Mn2CoAl (F-43m, no. 216), ε = +1% along [001], all other strain components zero | r²SCAN | net spin moment: 2.00 μB per atom; vs measured: unstrained Mn2CoAl (F-43m): saturation moment per atom 0.4825 μB (polycrystal, spontaneous magnetisation from isotherms at 2 K up to 10 T)